Simulation summary

Q: What does MACE-MPA-0 (machine-learned potential) give for Rb5Cl3Br2 (Immm) (+1% biaxial strain in the (001) plane)?
A: The atomic volume is 40 Å3/atom.

Q: What does PET-MAD-S 1.6 (machine-learned potential) give for PbSiBi2 (R3m)?
A: The ΔH_f is 0.3 eV atom⁻¹.

Q: What does DFT-PBE give for Ta2S5 (Cmmm)?
A: The ΔH_f is -0.6 eV atom⁻¹.

Task: estimate the DFT-PBEsol result for TaNbW5Mo (R3m) (-0.8% biaxial strain in the (0001) plane) (remark: doubtful).
Answer: electronic density of states near the Fermi level (within about 0.2 eV) 0.382 states/eV per atom

Task: estimate the DFT-PBEsol result for a sheet of vanadium(IV) telluride.
Answer: vacuum work function 4.7 eV

As measured, Cs2PdC2 (P-3m1) has a volume of 29.02 Å³/atom (diffraction).
Task: estimate the PET-OMat-S+D3(BJ) (machine-learned potential) result for Cs2PdC2 (P-3m1).
Answer: atomic volume 29 Å3/atom

Experimentally, InVO4 (Cmcm) has a volume of 13.53 Å³/atom (diffraction).
Q: What does MACE-MPA-0 (machine-learned potential) give for indium orthovanadate (I41/a)?
A: The atomic volume is 11 Å3/atom.

Task: estimate the vdW-DF-cx result for NbVN2 (P3m1) (+1% uniaxial strain along [1-100]).
Answer: mean Fermi velocity ⟨v_F⟩ 2.665 10⁵ m/s

Q: What does DFT-PBEsol give for CuHfTiBi3 (Pmm2)?
A: The maximum first-shell bond length around titanium is 3.026 angstrom.

When YCl3 (C2/m) at ambient pressure is measured, the density is 2.67 g/cm³.
Q: What does DFT-r2SCAN give for yttrium(III) chloride (P63/m) (at 1 GPa)?
A: The a is 7.351 angstrom, the c is 3.994 angstrom, the D_calc is 3.469 g/cc, the mean nearest-neighbour distance is 2.772 angstrom, the shortest bond length from Y to its first coordination sphere is 2.772 angstrom and the maximum first-shell bond length around yttrium is 2.926 angstrom.

Q: What does optB86b-vdW give for NbWMo2S8 (Imm2) (+1% biaxial strain in the (010) plane)?
A: The computed E_g is 0.0 eV.

Task: estimate the DFT-PBEsol result for GeSiO4 (I-4) (+1% uniaxial strain along [001]).
Answer: energy difference ΔE with respect to the unstrained lattice 0.200 meV/atom and applied uniaxial stress (σ > 0 for tension) 0.482 GPa